Computed values

PBEsol run on BaCaCr₂O₆ (P4/mmm, #123), -2% biaxial strain in the (001) plane (remark: not the ground state) finished: mean atomic volume = 11 A^3/atom
SevenNet-l3i5 (machine-learned potential) run on cubic Pb₂ScTaO₆ (Fm-3m, #225) finished: mean atomic volume = 14 A^3/atom
PET-MAD-S 1.6 (machine-learned potential) run on LiFeP (P4/nmm, #129), -3% uniaxial strain along [001] finished: mean atomic volume = 13 A^3/atom
MACE-MPA-0 (machine-learned potential) run on TaSbO₅ (I4mm, #107) finished: mean atomic volume = 19 A^3/atom
PET-MAD-S 1.6 (machine-learned potential) run on Ta₂O₅ (Cmmm, #65), +4.5% biaxial strain in the (001) plane finished: mean atomic volume = 15 A^3/atom [experiment: unstrained Ta2O5 (Pmmm): volume = 12.73 Å³/atom (diffraction)]
PBE run on Mn₂P (P-62m, #189), spins ferromagnetic finished: mean atomic volume = 12 A^3/atom [experiment: Mn2P (P-62m): volume = 12.26 Å³/atom (diffraction)]
SevenNet-l3i5 (machine-learned potential) run on Cd₂InGaO₅ (P6₃/mmc, #194) finished: mean atomic volume = 14 A^3/atom
MACE-MPA-0 (machine-learned potential) run on Ba₂TiSnO₆ (P4/mmm, #123), at 4 GPa finished: mean atomic volume = 13 A^3/atom
PET-OMat-S (machine-learned potential) run on Ti6CN5 (C2/m) finished: mean atomic volume = 10 A^3/atom
PBEsol run on LaAlO₃ (Imma, #74), at 2 GPa finished: mean atomic volume = 11 A^3/atom [experiment: LaAlO3 (Pm-3m) at ambient pressure: volume = 11.11 Å³/atom (diffraction)]
PBE run on SnSi₂Ge₃ (P3m1, #156) finished: mean atomic volume = 25 A^3/atom
MEAM (force field) run on Fe2CoNi (P4/mmm), at 2.5 GPa (remark: doubtful: it relaxed to a cell whose proportions differ from the given one's by over 8%) finished: mean atomic volume = 11 A^3/atom
CHGNet 0.3.0 (machine-learned potential) run on NaYAsBr (P4/mmm, #123), -1% biaxial strain in the (001) plane finished: mean atomic volume = 25 A^3/atom
PBEsol run on Si₂CO₆ (C222, #21), at 2.5 GPa finished: mean atomic volume = 11 A^3/atom
r²SCAN run on Hf₃CN₂ (P2₁/m, #11), +2% biaxial strain in the (001) plane finished: mean atomic volume = 12 A^3/atom
PBEsol run on Sr₂CuTeO₆ (Fm-3m, #225) finished: mean atomic volume = 12 A^3/atom [experiment: Sr2CuTeO6 (I4/m): volume = 12.49 Å³/atom (diffraction)]
PBEsol run on RuW2NbO8 (Cmmm), +1.5% uniaxial strain along [001] finished: mean atomic volume = 11 A^3/atom
r²SCAN run on Ti₂CuAl (Cmmm, #65) finished: mean atomic volume = 15 A^3/atom
PBEsol run on SrCd2S3 (Cmmm) finished: mean atomic volume = 25 A^3/atom
PBE run on Co₂Pt₂PdNi (C2/m, #12), +1% biaxial strain in the (001) plane finished: mean atomic volume = 14 A^3/atom
SevenNet-l3i5 (machine-learned potential) run on WC-type NbN, -0.75% biaxial strain in the (11-20) plane finished: mean atomic volume = 11 A^3/atom [experiment: unstrained NbN (P-6m2): volume = 10.44 Å³/atom (diffraction)]
PBE run on GaSnN₂ (R-3m, #166), at 7.5 GPa finished: mean atomic volume = 12 A^3/atom
PBEsol run on MgSc2O4 (I4/mmm) finished: mean atomic volume = 11 A^3/atom
bond-order (force field) run on Cd₂SeTe (P-4m2, #115), -2.4% biaxial strain in the (001) plane finished: mean atomic volume = 30 A^3/atom